DFT results

C8H20Cu2I2N4S4 (P-1) by HSE06+D3 => cell volume per atom 12.4 Å3/atom; vs measured: volume 12.75 Å³/atom (296 K, diffraction)
GaNaTe2 (P-4m2), +0.5% biaxial strain in the (001) plane by DFT (PBEsol) => median optical transition energy E_med 4.006 eV, strain energy 0.170 meV per atom, average of the two in-plane principal stresses (tension taken as positive) 0.238 GPa
Pb3Cd2Se5 (R-3m), +1% uniaxial strain along [11-20] by DFT (PBEsol) (remark: doubtful: the gap is so narrow that the bands may be inverted) => electron effective mass m* 0.17 mₑ
O4Pt3 (Pm-3n), -0.5% uniaxial strain along [001] by SG4 => strain energy 0.234 meV per atom, tension-positive uniaxial stress -1.024 GPa
AgLa3N3 (P4/mmm) by DFT (r2SCAN) => B_0 116 GPa
Bi2O2Se (I4/mmm), +0.75% shear strain between [001] and [100] by HISS+SOC => calculated minimum direct energy gap 1.765 eV
Al5PdTb (P4/mmm) by DFT (PBEsol) => cell volume per atom 17.8 Å3/atom
CTa (Cmcm) by DFT (r2SCAN) => cell volume per atom 12.3 Å3/atom; vs measured: CTa (Fm-3m): volume 11.04 Å³/atom (diffraction)
Hg2MgS3 (Cc), +1.2% uniaxial strain along [010] by PBEsol+D3(BJ) => cell volume per atom 24.0 Å3/atom
In3Al2BAs6 (P3m1) by optPBE-vdW => enthalpy of formation -0.13 eV/atom
Co3CrSb4 (P-3m1), spins 120° spiral by DFT-LDA => calculated bandgap 0.00 eV
Pb3SnTe6Zn2 (P3m1) by hybrid DFT (HSE06) => DOS within ~0.4 eV of E_F 0.108 states/eV per atom
ordered CdSe0.5Te0.5 (P-4m2), +3% uniaxial strain along [100], other dimensions held by CHGNet 0.3.0+D3(BJ) (machine-learned potential) => minimum optical phonon frequency ω_min at the Γ point (imaginary modes negative) 27.45 1/cm
Se4TeZr (C2/m) by r2SCAN+D3(BJ) => B_0 32 GPa
As2Ge4K4PSb (Cm) by LAK => calculated minimum direct energy gap 0.808 eV
Ti6CrAl5 (P2/m) by DFT (r2SCAN) => average nearest-neighbor distance at the 12-coordinate Cr site 2.778 angstrom